With CAM-B3LYP, we obtain for HfS2Br2 (C2/m, No. 12) a calculated min. direct gap of 5.533 eV.
Calculations on orthorhombic tridymite (SiO2) (C2221, No. 20) with HSE yield a calculated min. direct gap of 7.418 eV. Measurements on SiO2 (P42/mnm) find an optical gap of 8.75 eV (single crystal, 290 K, optical absorption threshold).
Calculations on cubic CaF2 (+1.5% (110) biaxial strain) with HSE yield a calculated min. direct gap of 9.451 eV, a hole eff. mass (directional harmonic avg.) of 1.935 m₀, a strain-induced change in total energy of 2.676 meV atom⁻¹ and a half-trace of the in-plane stress tensor (compression negative) of 2.052 GPa. Experiment gives unstrained CaF2 (Fm-3m) a smallest direct gap of 12.1 eV (far-UV reflectance).
With DSH, we obtain for Pb2H4O2SSe (Pc, No. 7) a calculated min. direct gap of 2.632 eV.
Calculations on MgZn5Se4Te2 (P31m, No. 157) with HSE yield a calculated min. direct gap of 2.238 eV.
Calculations on PbBi2Ta2O9 (I4/mmm, No. 139) (lattice fixed to that of BaBi2Ta2O9) with HSE yield a calculated min. direct gap of 3.905 eV and an optical transition energy (median) of 7.428 eV.
Calculations on ordered Si1.5Ge0.5C3 (Cm, No. 8) (-2.4% [100] uniaxial strain) with HSE yield a calculated min. direct gap of 2.085 eV and an optical transition energy (median) of 8.140 eV.
With HSE, we obtain for In4SiO8 (C2/m) a calculated min. direct gap of 2.970 eV.
With RS-DDH, we obtain for AlAsSe (P21/m, No. 11) a calculated min. direct gap of 1.931 eV.
With r2SCANh, we obtain for ZnGa3AsTe4 (P1, No. 1) (lattice fixed to that of ZnIn3AsTe4) a calculated min. direct gap of 1.258 eV.
With r2SCAN50, we obtain for HgGaSbSe (R3m, No. 160) (lattice fixed to that of HgGaSbTe) a calculated min. direct gap of 1.969 eV.
With HSE06@PBE, we obtain for ordered WS1.5Se0.5 (Cm, No. 8) (+2.4% (100) biaxial strain) a calculated min. direct gap of 1.903 eV.
Calculations on pyrite-type ZnO2 (+2% [110] uniaxial strain) with DD-PBE0 yield a calculated min. direct gap of 5.045 eV and an optical transition energy (median) of 12.52 eV.
Calculations on Ca3GeSe4 (P4/mmm, No. 123) (lattice fixed to that of Ca3SnSe4) with sX-LDA yield a calculated min. direct gap of 1.332 eV.
With SCAN+rVV10, we obtain for Ge3ZrO8 (P-42m) a calculated min. direct gap of 2.414 eV.
With r²SCAN, we obtain for ZnCd4S4Se (P1) (-1.5% uniaxial strain along [010]) a calculated min. direct gap of 1.525 eV.
Calculations on CdAl4Se7 (C2/c, No. 15) with GW (G0W0 from r2SCAN) yield a calculated min. direct gap of 2.158 eV.
With vdW-DF3-opt1, we obtain for Bi2Ga2Te3S3 (Pm, No. 6) (remark: doubtful: the gap is so narrow that the bands may be crossed or inverted) a calculated min. direct gap of 0.160 eV.
With HSE, we obtain for Cs2PbGe2Te4 (C2/m) a calculated min. direct gap of 1.362 eV.
Calculations on Mg6SSe2Te3 (Pm, No. 6) with HSE06@PBE yield a calculated min. direct gap of 2.771 eV.
With HSE, we obtain for HgCd4S2Te3 (R3m, No. 160) (lattice fixed to that of HgZn4S2Te3) a calculated min. direct gap of 0.534 eV.
With LDA, we obtain for SiCl4 (I-43m, No. 217) (pressure: 0.5 GPa) a calculated min. direct gap of 5.499 eV.
Calculations on HfPt2Se5Te (Cm, No. 8) with r2SCANh yield a calculated min. direct gap of 1.184 eV.
With MS1, we obtain for SiI4 (I-42m, No. 121) a calculated min. direct gap of 3.199 eV.